First-principles data

When GeZrO4 (space group P-4m2) is calculated with optB86b-vdW, the V/N is 10.7 Å³/atom. Experiment gives GeZrO4 (I41/a) a volume of 10.41 Å³/atom (diffraction).